Calculated properties

| Formula | Space group | Case | Method | Remark | Result | experimental value |
|---|---|---|---|---|---|---|
| B4PAsSb2 | I-42m, No. 121 | - | DFT (PBEsol) | - | bulk modulus 126 GPa | - |
| BiSbOS2 | P4/nmm, No. 129 | - | DFT-LDA | without LO-TO splitting | highest zone-center phonon frequency 484 cm⁻¹ | - |
| PdBaSiGe2 | I4mm, No. 107 | +1% (100) biaxial strain | DFT (PBEsol) | - | volume 21 Å³ per atom | - |
| AlIn3P4 | P-43m | -3% uniaxial strain along [111], other dimensions held | r2SCAN meta-GGA | - | energy relative to the unstrained cell 9.828 meV/atom; uniaxial stress, positive in tension -4.371 GPa | - |
| CuPt-ordered In0.5Al0.5P | R3m, No. 160 | 2 GPa | DFT-LDA | - | calculated band gap 1.2 eV | In0.5Al0.5P (zincblende random alloy, F-43m): smallest direct gap = 2.6 eV (film, low-temperature optical absorption) |
| BaSrSe2O6 | R-3 | +1% uniaxial strain along [1-100] | r2SCAN meta-GGA | without LO-TO splitting | highest zone-center phonon frequency 793 cm⁻¹ | - |
| Bi2OS2 | P4/nmm, No. 129 | +1.5% (110) biaxial strain | r2SCAN+D3(BJ) | - | energy relative to the unstrained cell 4.684 meV/atom; mean in-plane stress, positive in tension 2.221 GPa | - |
| ZnSnS2 | P3m1, No. 156 | - | DFT (PBEsol) | - | calculated smallest direct gap 0.891 eV | - |
| Mg2CdZn2S5 | R3m | - | DFT (PBEsol) | - | lowest optical phonon at the zone centre (negative if imaginary) 31.84 cm⁻¹ | - |
| Ta2CSe2 | R-3m, No. 166 | - | HSE03 | - | density of states within about 0.2 eV of the Fermi level 0.198 states/eV per atom | - |
| CuRuLaCa | Amm2, No. 38 | - | AM05 | - | calculated band gap 0.0 eV | - |
| calcium difluoride (CaF2) | Fm-3m, No. 225 | fluorite (C1) input geometry | DFT (PBEsol) | - | formation energy -4.0 eV per atom | formation enthalpy = -291.5 kcal/mol (298 K) |
| MnCrCaP2 | I-4m2, No. 119 | -3% (100) biaxial strain | BLYP | - | density of states within about 0.2 eV of the Fermi level 0.567 states/eV per atom; spin polarisation near the Fermi level 2.93 %; largest spin moment on one atom 1.575 μB | - |
| Ga2Au2TeSe3 | C2, No. 5 | - | HSE06 hybrid DFT | - | formation energy -0.4 eV per atom | - |
| AgZnCa3Ba | Imm2, No. 44 | - | DFT (PBEsol) | - | density of states within about 0.4 eV of the Fermi level 0.871 states/eV per atom; shear modulus (Hill average) 13.85 GPa; Young's modulus (Hill average) 34.87 GPa; highest zone-centre vibration of the computed cell 181.3 cm⁻¹; energy of mixing from BaCa3Zn2 and BaCa3Ag2 in the P4mm structure 4.788 meV/atom; Poisson's ratio (Hill average) 0.259 | - |
| BiTi2 | I4/mmm, No. 139 | - | r2SCAN meta-GGA | - | density of states within about 0.2 eV of the Fermi level 1.049 states/eV per atom | - |
| Pb4SSe2Te | P2/m, No. 10 | - | HSE06 hybrid DFT | - | volume 30 Å³ per atom | - |
| Zn2HgBeMg2Te4S2 | P1, No. 1 | - | DFT (PBEsol) | - | formation energy -0.6 eV per atom | - |
| Ga4AlP4As | I-4m2 | - | DFT (PBEsol) | - | hole mass (harmonic mean over directions) 0.222 m_e; shear modulus (Hill average) 49.36 GPa; Young's modulus (Hill average) 123.4 GPa; elastic constant C11 157.2 GPa; elastic constant C12 30.19 GPa | - |
| tungsten(V) fluoride (WF5) | C2/c, No. 15 | +2.4% biaxial strain parallel to (001), zero out-of-plane strain | rVV10 | - | density of states within about 0.4 eV of the Fermi level 0.584 states/eV per atom; energy relative to the unstrained cell 1.575 meV/atom; mean in-plane stress, positive in tension 0.682 GPa | - |
| SnGaNaO4 | I-4, No. 82 | - | PET-OMAD-S (machine-learned potential) | - | shear modulus (Hill average) 15.99 GPa; Young's modulus (Hill average) 42.18 GPa; elastic constant C11 80.37 GPa; elastic constant C12 31.05 GPa; elastic constant C13 31.98 GPa; elastic constant C33 35.06 GPa | - |
| BaMgZn2 | Fm-3m | - | r2SCAN meta-GGA | - | calculated band gap 0.0 eV | - |
| iron monosilicide (FeSi) | Pm-3m, No. 221 | - | optB88-vdW | - | formation energy -0.3 eV per atom | FeSi (P213): formation enthalpy = -76.9 kJ/mol (298 K) |
| K3H2F | P-3m1, No. 164 | - | DFT (PBEsol) | - | elastic constant C33 35.23 GPa; elastic constant C44 15.17 GPa; Poisson's ratio (Hill average) 0.228; longitudinal speed of sound in a polycrystal 4.506 km/s; transverse speed of sound in a polycrystal 2.676 km/s; elastic Debye temperature 323.0 K | - |